compound  space group  case  method  remark  result  measured
ScPd2In2  P-3m1  -  r2SCAN meta-GGA  -  unit cell dimension a 4.587 Å; unit cell dimension c 5.486 Å  -
IrPt  P4/nmm, #129  Cu atom occupying an Ir lattice site, 1 in 16  r2SCAN meta-GGA  -  unit cell dimension a 2.737 Å; unit cell dimension c 7.841 Å; mean dopant–neighbour distance over the 12 closest atoms 2.703 Å; volume change per atom -0.510 %  -
CoAl4  I4/mmm, #139  -  r2SCAN meta-GGA  -  unit cell dimension a 2.748 Å; unit cell dimension c 18.78 Å  -
RbC2N2I3  Pmmn, #59  -  r2SCAN meta-GGA  -  unit cell dimension a 6.951 Å; b 16.18 Å; unit cell dimension c 4.455 Å  -
ordered HfSi0.5Ge0.5O4  I-4m2, #119  -  HSE06 hybrid DFT  -  unit cell dimension a 6.606 Å; unit cell dimension c 6.086 Å; D_calc 7.324 g/cm³; mean NN distance 1.750 Å; average distance from Hf to its 8 nearest neighbors 2.186 Å  -
ScTe  P6_3/mmc, #194  -  r2SCAN meta-GGA  -  unit cell dimension a 4.127 Å; unit cell dimension c 13.78 Å  a = 4.097, c = 13.602 Å (293 K, diffraction)
TaS2  R-3m, #166  Ru atom occupying a Ta lattice site, 12.5% Ru  r2SCAN+rVV10  -  unit cell dimension a 3.357 Å; unit cell dimension c 36.04 Å; mean dopant–neighbour distance over the 6 closest atoms 2.422 Å; volume change per atom -0.501 %  -
GaBAs2  P3m1  -  r2SCAN meta-GGA  -  unit cell dimension a 3.677 Å; unit cell dimension c 6.174 Å  -
Ba2AsH  P4/nmm  -  HSE06 hybrid DFT  -  unit cell dimension a 4.977 Å; unit cell dimension c 9.252 Å; D_calc 5.081 g/cm³; mean NN distance 2.764 Å; average distance from As to its 14 nearest neighbors 3.637 Å  -
CdSnO3  Pnma, #62  Au atom occupying a Cd lattice site, 1 in 8  r2SCAN meta-GGA  -  unit cell dimension a 5.600 Å; b 7.879 Å; unit cell dimension c 5.516 Å; mean dopant–neighbour distance over the 8 closest atoms 2.615 Å; volume change per atom 0.406 %  -
CsYbS2  P6_3/mmc, #194  P atom occupying a S lattice site, 1 in 16  r2SCAN meta-GGA  -  unit cell dimension a 4.071 Å; unit cell dimension c 15.98 Å; mean dopant–neighbour distance over the 3 closest atoms 2.770 Å; volume change per atom 0.572 %  -
A15 Mo3Sn  Pm-3n  Mg substituting for Mo, 1 in 24  r2SCAN meta-GGA  -  unit cell dimension a 5.102 Å; mean dopant–neighbour distance over the 14 closest atoms 2.979 Å; volume change per atom 0.495 %  -
Y3As2Bi  P-3m1, #164  -  r2SCAN meta-GGA  -  unit cell dimension a 4.210 Å; unit cell dimension c 10.48 Å  -
NdRu4Sb12  Im-3  Pd substituting for Ru, 25% Pd  DFT (PBEsol)  -  unit cell dimension a 9.296 Å; mean dopant–neighbour distance over the 6 closest atoms 2.661 Å; volume change per atom 1.147 %  -
ordered GaP0.25As0.75  P3m1, #156  -  r2SCAN meta-GGA  -  unit cell dimension a 3.956 Å; unit cell dimension c 26.10 Å  -
Hf3Si2  P4/mbm  Mo substituting for Si, 1 in 12  r2SCAN meta-GGA  -  unit cell dimension a 7.049 Å; unit cell dimension c 3.657 Å; mean dopant–neighbour distance over the 9 closest atoms 2.772 Å; volume change per atom 1.300 %  -
Ti4AgIn3  Fmmm, #69  Al atom occupying an In lattice site (next to 4 Ag and 8 Ti), 1 in 12  r2SCAN meta-GGA  -  unit cell dimension a 5.873 Å; b 5.877 Å; unit cell dimension c 16.90 Å; mean dopant–neighbour distance over the 12 closest atoms 2.892 Å; volume change per atom -0.934 %  -
Y5Sb3  P63/mcm  -  r2SCAN meta-GGA  -  unit cell dimension a 8.980 Å; unit cell dimension c 6.336 Å  a = 8.889, c = 6.326 Å (powder X-ray diffraction)
V2Rh2In  I4/mmm  -  r2SCAN meta-GGA  -  unit cell dimension a 2.960 Å; unit cell dimension c 16.85 Å; D_calc 9.504 g/cm³; mean NN distance 2.610 Å; average distance from V to its 8 nearest neighbors 2.569 Å  -
HgZn3Se2Te2  P3m1  P substituting for Se (next to 4 Zn), 1 in 8  r2SCAN meta-GGA  -  unit cell dimension a 4.189 Å; unit cell dimension c 14.15 Å; mean dopant–neighbour distance over the 4 closest atoms 2.329 Å; volume change per atom -1.261 %  -
Hf2Ti2Cr3N7  R3m, #160  C atom occupying a N lattice site (site 6 of 7), 4.76% C  r2SCAN meta-GGA  doubtful  unit cell dimension a 3.075 Å; unit cell dimension c 50.76 Å; mean dopant–neighbour distance over the 6 closest atoms 2.107 Å; volume change per atom 0.341 %  -
La2Au4GaGe3  C222  -  r2SCAN meta-GGA  -  unit cell dimension a 6.274 Å; b 6.288 Å; unit cell dimension c 10.62 Å  -
Sc4Rh2PtGa  R-3m, #166  Al atom occupying a Ga lattice site, 1 in 4  r2SCAN meta-GGA  -  unit cell dimension a 4.613 Å; unit cell dimension c 22.72 Å; mean dopant–neighbour distance over the 8 closest atoms 2.870 Å; volume change per atom 0.240 %  -
Zr2Pd9Ge  P4/mmm, #123  Sc atom occupying a Zr lattice site, 1 in 4  r2SCAN meta-GGA  -  unit cell dimension a 3.970 Å; unit cell dimension c 11.83 Å; mean dopant–neighbour distance over the 12 closest atoms 2.816 Å; volume change per atom -0.362 %  -
ZnTa2O6  P4_2/mnm, #136  Re atom occupying a Ta lattice site, 1 in 8  r2SCAN meta-GGA  -  unit cell dimension a 4.724 Å; unit cell dimension c 9.200 Å; mean dopant–neighbour distance over the 6 closest atoms 1.967 Å; volume change per atom -0.528 %  -
wurtzite ZnS  -  Ta atom occupying a Zn lattice site, 1 in 18  r2SCAN meta-GGA  -  unit cell dimension a 3.831 Å; unit cell dimension c 6.259 Å; mean dopant–neighbour distance over the 4 closest atoms 2.426 Å; volume change per atom 1.525 %  -
HfPt2Se3Te3  Cm  -  r2SCAN+D3(BJ)  -  unit cell dimension a 19.30 Å; b 3.860 Å; unit cell dimension c 6.129 Å; D_calc 8.645 g/cm³; mean NN distance 2.613 Å; cell angle beta (conventional cell) 91.59 °  -
Zr2Si  I4/mcm, #140  Na atom occupying a Si lattice site, 25% Na  r2SCAN meta-GGA  -  unit cell dimension a 6.666 Å; unit cell dimension c 5.482 Å; mean dopant–neighbour distance over the 10 closest atoms 2.924 Å; volume change per atom 4.631 %  -
TiMo2TaSi4  Pmm2, #25  vanadium atom occupying a Mo lattice site (next to 2 Mo, 6 Si and 4 Ta), 1 in 8  r2SCAN meta-GGA  -  unit cell dimension a 3.100 Å; b 7.965 Å; unit cell dimension c 4.782 Å; mean dopant–neighbour distance over the 12 closest atoms 2.753 Å; volume change per atom -0.616 %  -
ordered SrS0.8Se0.2  C2/m, #12  As atom occupying a S lattice site (site 2 of 2), 1 in 12  HSE06 hybrid DFT  -  unit cell dimension a 14.35 Å; b 4.332 Å; unit cell dimension c 10.50 Å; mean dopant–neighbour distance over the 6 closest atoms 3.119 Å; volume change per atom 1.245 %  -
FrMnSb  P4/nmm, #129  -  r2SCAN meta-GGA  -  unit cell dimension a 4.777 Å; unit cell dimension c 9.439 Å  -
tausonite (SrTiO3)  -  -  DFT (PBEsol)  -  unit cell dimension a 3.896 Å; D_calc 5.153 g/cm³; mean NN distance 2.109 Å; average distance from Sr to its 12 nearest neighbors 2.755 Å  a = 3.905 Å (cubic perovskite, single crystal, XRD), density 5.13 g/cm³ (isometric, single crystal)